Calculations on C54 TiSi2 in #70 with revTPSS yield a cell volume per atom of 13.8 A^3/atom. When it is measured, the volume is 14.14 Å³/atom (diffraction).
Calculations on CsBaBi in #62 with HSE06 with spin-orbit coupling yield a computed VBM–CBM gap of 1.04 eV.
With DFT-r2SCAN, we obtain for Pt2CuSn in #123 a net spin moment of 0.00 μB/atom.
Calculations on Sr2PtB10 in Pbam with HSEsol yield a computed VBM–CBM gap of 0.05 eV.